First-principles data

rMS-RPBEl run on BaCaSb [P4/nmm], neutral Sb vacancy defect (Vac(Sb)), 24-atom host supercell, chemical potentials taken from the elemental phases (remark: doubtful: it includes the strain energy of another functional's geometry) finished: E_f = 3.3 eV
evGW0@r2SCAN run on LiI (110) [Fm-3m], 10.5 Å thin film finished: calculated bandgap energy = 6.3 eV [observed: bulk LiI (Fm-3m): optical gap 5.94 eV (lowest exciton peak)]